Computed values

Within r2SCAN meta-GGA, NaICl2 (P6_3/mmc) is found to have a unit cell dimension a of 4.361 Å, a c lattice constant of 15.59 Å, a volumetric mass density of 2.856 g/cc and an average nearest-neighbor distance of 2.643 Å.
Within r2SCAN meta-GGA, LiBC4N4 (lithium tetracyanoborate) (P-43m) is found to have a unit cell dimension a of 5.490 Å, a volumetric mass density of 1.223 g/cc and an average nearest-neighbor distance of 1.280 Å. In the lab, it shows a = 5.481 Å (cubic) and a density of 1.228 g/cm³ (cubic, calculated from X-ray cell).
Co3TaTi4 (P4/mmm) (uniaxially strained by +1.6% along [110]) was studied in r2SCAN meta-GGA, where its unit cell dimension a equals 3.010 Å, its c lattice constant equals 12.43 Å, its volumetric mass density equals 8.100 g/cc, its average nearest-neighbor distance equals 2.580 Å, its min. Ti–1NN distance equals 2.523 Å and its d_max from Ti to its first coordination shell equals 3.010 Å.
stranskiite (Zn2CuAs2O8) was studied in r2SCAN meta-GGA, where its unit cell dimension a equals 5.072 Å, its cell length b equals 5.303 Å, its c lattice constant equals 6.690 Å, its volumetric mass density equals 5.032 g/cc and its average nearest-neighbor distance equals 1.747 Å. Experiment gives it a density of 5.1 g/cm³ (stranskiite, single crystal, from X-ray cell).
RhSi2 (I4/mcm) was studied in r2SCAN meta-GGA, where its unit cell dimension a equals 5.618 Å, its c lattice constant equals 5.337 Å, its volumetric mass density equals 6.273 g/cc, its average nearest-neighbor distance equals 2.422 Å and its average distance d_avg from Rh to the 10 nearest atoms equals 2.552 Å.
Within DFT (PBEsol), SnLi (P2/m) is found to have a unit cell dimension a of 5.093 Å, a cell length b of 3.176 Å, a c lattice constant of 7.665 Å, a volumetric mass density of 5.231 g/cc, an average nearest-neighbor distance of 2.961 Å and a conventional-cell β of 105.2 °. Experiment gives it a = 5.17, b = 3.18, c = 7.74 Å (X-ray diffraction, on the paper's own axes).
cubic lanthanum ferrite was studied in r2SCAN meta-GGA, where its unit cell dimension a equals 3.889 Å, its volumetric mass density equals 6.853 g/cc, its average nearest-neighbor distance equals 2.106 Å and its average distance d_avg from La to the 12 nearest atoms equals 2.750 Å. Experiment gives LaFeO3 (orthorhombic perovskite, Pbnm, Pnma) a density of 6.705 g/cm³ (powder, XRD Rietveld refinement).
ZrScRh10 (C2/m) (-1.5% uniaxial strain along [100]) was studied in r2SCAN meta-GGA, where its unit cell dimension a equals 7.606 Å, its cell length b equals 7.754 Å, its c lattice constant equals 6.222 Å, its volumetric mass density equals 11.08 g/cc, its average nearest-neighbor distance equals 2.682 Å and its min. Zr–1NN distance equals 2.715 Å.
ZnSeF (C2) ((001) biaxial strain, ε = +0.8%) was studied in HSE06 hybrid DFT, where its unit cell dimension a equals 8.561 Å, its cell length b equals 6.611 Å, its c lattice constant equals 6.077 Å, its volumetric mass density equals 3.910 g/cc, its average nearest-neighbor distance equals 2.082 Å and its min. F–1NN distance equals 1.928 Å.
TiZr3N4 (Pmm2) was studied in r2SCAN meta-GGA, where its unit cell dimension a equals 3.132 Å, its cell length b equals 5.405 Å, its c lattice constant equals 5.415 Å, its volumetric mass density equals 6.841 g/cc and its average nearest-neighbor distance equals 2.235 Å.
Within r²SCAN+rVV10, GeSbTe3 (P21/m) (at 0.5 GPa) is found to have a unit cell dimension a of 7.040 Å, a cell length b of 4.101 Å, a c lattice constant of 10.34 Å, a volumetric mass density of 6.422 g/cc, an average nearest-neighbor distance of 2.871 Å and a min. Te–1NN distance of 2.759 Å.
Within r2SCAN meta-GGA, AlCoGe (P4/nmm) ((110) biaxial strain, ε = +1%) is found to have a unit cell dimension a of 3.931 Å, a c lattice constant of 5.535 Å, a volumetric mass density of 6.158 g/cc, an average nearest-neighbor distance of 2.460 Å, a min. Al–1NN distance of 2.479 Å and a d_max from Al to its first coordination shell of 2.974 Å.